Calculated properties

orthorhombic lanthanum gadolinium oxide (LaGdO3) (Pnma) by r2SCAN and HSE06 (remark: has imaginary modes) => electronic permittivity 4.09, refractive index 2.02, birefringence 0.061, reflectance below the gap 0.114, electronic polarisability 9.56 Å³ per formula unit, highest polar longitudinal frequency 607 cm-1
orthorhombic Zn2NI (Pnma) by r2SCAN => electronic permittivity 5.93, ionic permittivity 15.5, refractive index 2.44, birefringence 0.077, reflectance below the gap 0.175, electronic polarisability 11.8 Å³ per formula unit
trigonal ZrFeSbO6 (P312) by r2SCAN+U and HSE06 => electronic permittivity 4.51, ionic permittivity 17.5, refractive index 2.12, birefringence 0.083, reflectance below the gap 0.129, electronic polarisability 13.4 Å³ per formula unit
orthorhombic Bi6Ca4O13 (Amm2) by HSE06 => electronic permittivity 4.72, refractive index 2.17, birefringence 0.197, reflectance below the gap 0.137, electronic polarisability 49.5 Å³ per formula unit
trigonal GaBiTeO6 (P-31c) by HSE06 => electronic permittivity 4.43, refractive index 2.10, birefringence 0.006, reflectance below the gap 0.127, electronic polarisability 14.7 Å³ per formula unit
tetragonal MoTiY2O8 (I-4) by HSE06 => electronic permittivity 4.33, refractive index 2.08, birefringence 0.063, reflectance below the gap 0.123, electronic polarisability 18.3 Å³ per formula unit
monoclinic ZnHgS2 (Cm) by HSE06 => electronic permittivity 6.35, refractive index 2.52, birefringence 0.038, reflectance below the gap 0.186, electronic polarisability 13.8 Å³ per formula unit
ZnCr2TiO6 (R3) by r2SCAN+U and HSE06 => electronic permittivity 5.05, ionic permittivity 10.4, refractive index 2.25, birefringence 0.061, reflectance below the gap 0.147, electronic polarisability 13.7 Å³ per formula unit
Ni2FeTaO6 (R3) by r2SCAN+U and HSE06 => electronic permittivity 5.01, ionic permittivity 13.8, refractive index 2.24, birefringence 0.059, reflectance below the gap 0.146, electronic polarisability 14.3 Å³ per formula unit
monoclinic MoWO6 (P21/c) by r2SCAN (remark: has imaginary modes) => electronic permittivity 9.73, refractive index 3.12, birefringence 0.062, reflectance below the gap 0.265, electronic polarisability 18.3 Å³ per formula unit, highest polar longitudinal frequency 877 cm-1
cubic Al3LuPb2O8 (Pn-3m) by r2SCAN (remark: has imaginary modes) => electronic permittivity 3.70, refractive index 1.92, birefringence 0.000, reflectance below the gap 0.100, electronic polarisability 23.5 Å³ per formula unit, highest polar longitudinal frequency 966 cm-1
rhodonite (manganese metasilicate) by r2SCAN+U and HSE06 => electronic permittivity 2.99, ionic permittivity 6.02, refractive index 1.73, birefringence 0.014, reflectance below the gap 0.072, electronic polarisability 5.55 Å³ per formula unit [observed: refractive index 1.733 (rhodonite, at 589 nm), size of the birefringence 0.014 (rhodonite, natural gem material)]
orthorhombic AuAgSe (Cmcm) by HSE06 => electronic permittivity 7.99, refractive index 2.83, birefringence 0.093, reflectance below the gap 0.228, electronic polarisability 11.9 Å³ per formula unit
monoclinic V3CuO8 (Cm) by PBEsol+U => electronic permittivity 5.99, ionic permittivity 14.5, refractive index 2.45, birefringence 0.274, reflectance below the gap 0.176, electronic polarisability 23.2 Å³ per formula unit
alpha-lithium gallate by r2SCAN => electronic permittivity 3.46, ionic permittivity 11.8, refractive index 1.86, birefringence 0.148, reflectance below the gap 0.091, electronic polarisability 3.79 Å³ per formula unit [observed: LiGaO2 (Pna21): electronic permittivity 2.99 (along a, spectroscopic ellipsometry), refractive index 1.7477 (single crystal, at 500 nm, least principal value)]
monoclinic SnCrSr2O6 (C2/m) by HSE06 => electronic permittivity 4.75, refractive index 2.18, birefringence 0.130, reflectance below the gap 0.138, electronic polarisability 16.2 Å³ per formula unit
triclinic V3NiO8 (P1) by HSE06 => electronic permittivity 5.62, refractive index 2.37, birefringence 0.300, reflectance below the gap 0.165, electronic polarisability 19.8 Å³ per formula unit
NiCr2O4 (I41/amd) by HSE06 => electronic permittivity 4.69, refractive index 2.16, birefringence 0.017, reflectance below the gap 0.135, electronic polarisability 9.51 Å³ per formula unit
triclinic CrSO4F (P-1) by HSE06 => electronic permittivity 2.94, refractive index 1.72, birefringence 0.077, reflectance below the gap 0.069, electronic polarisability 7.69 Å³ per formula unit
triclinic V6Cu7O19 (P-1) by HSE06 => electronic permittivity 8.66, refractive index 2.94, birefringence 0.220, reflectance below the gap 0.243, electronic polarisability 57.8 Å³ per formula unit
Sr2MgAs2 (Cmc21) by r2SCAN and r2SCAN+rVV10 => electronic permittivity 7.43, ionic permittivity 6.33, refractive index 2.73, birefringence 0.046, reflectance below the gap 0.215, electronic polarisability 23.2 Å³ per formula unit
monoclinic Al2Ag2SeS3 (C2) by r2SCAN => electronic permittivity 5.47, ionic permittivity 2.41, refractive index 2.34, birefringence 0.085, reflectance below the gap 0.161, electronic polarisability 25.2 Å³ per formula unit
monoclinic Hf3Mn2S8 (C2/m) by HSE06 => electronic permittivity 7.12, refractive index 2.67, birefringence 0.209, reflectance below the gap 0.207, electronic polarisability 44.7 Å³ per formula unit
trigonal Hf5K4O12 (P-3m1) by r2SCAN => electronic permittivity 3.67, ionic permittivity 11.4, refractive index 1.92, birefringence 0.015, reflectance below the gap 0.099, electronic polarisability 33.8 Å³ per formula unit
cubic AlRhFeTi (F-43m) by HSE06 => electronic permittivity 22.6, refractive index 4.75, birefringence 0.000, reflectance below the gap 0.426, electronic polarisability 10.9 Å³ per formula unit
orthorhombic zinc gallate (ZnGa2O4) (Imma) by HSE06 => electronic permittivity 3.77, refractive index 1.94, birefringence 0.013, reflectance below the gap 0.103, electronic polarisability 8.23 Å³ per formula unit [observed: ZnGa2O4 (Fd-3m): electronic permittivity 3.78 (single crystal, infrared ellipsometry); ZnGa2O4 (spinel, Fd-3m): refractive index 1.936 (single crystal, at 800 nm, ellipsometry)]
monoclinic CoCl2·2H2O (C2/m) by r2SCAN+U+rVV10 and HSE06 (remark: has imaginary modes) => electronic permittivity 2.84, ionic permittivity 4.78, refractive index 1.68, birefringence 0.094, reflectance below the gap 0.065, electronic polarisability 9.65 Å³ per formula unit [observed: refractive index 1.62]
orthorhombic manganese uranate (MnUO4) (Imma) by r2SCAN+U and HSE06 => electronic permittivity 5.05, ionic permittivity 10.9, refractive index 2.25, birefringence 0.278, reflectance below the gap 0.147, electronic polarisability 10.7 Å³ per formula unit
monoclinic calcium orthovanadate (Ca3V2O8) (C2/m) by r2SCAN (remark: has imaginary modes) => electronic permittivity 3.69, refractive index 1.92, birefringence 0.062, reflectance below the gap 0.099, electronic polarisability 19.0 Å³ per formula unit, highest polar longitudinal frequency 1011 cm-1 [observed: Ca3V2O8 (R3c): refractive index 1.89 (single crystal, about 2% Nd)]
triclinic VZnF6 (P-1) by r2SCAN+U and HSE06 => electronic permittivity 2.52, ionic permittivity 5.75, refractive index 1.59, birefringence 0.025, reflectance below the gap 0.051, electronic polarisability 7.89 Å³ per formula unit
monoclinic NbCa5N5 (Cm) by r2SCAN => electronic permittivity 5.81, ionic permittivity 10.1, refractive index 2.41, birefringence 0.143, reflectance below the gap 0.171, electronic polarisability 26.4 Å³ per formula unit
La2P3N7 (C2/c) by HSE06 => electronic permittivity 4.93, refractive index 2.22, birefringence 0.056, reflectance below the gap 0.143, electronic polarisability 20.1 Å³ per formula unit